DFT-PBE run on tetragonal ordered Sc₀.₅Al₀.₅N [#123] finished: mh* (harmonic average over directions) = 0.287 m0
PET-OMAD-S (machine-learned potential) run on hexagonal YGa₂ [#191] finished: cell volume per atom = 20 A^3/atom; vs measured: volume = 21.05 Å³/atom (diffraction)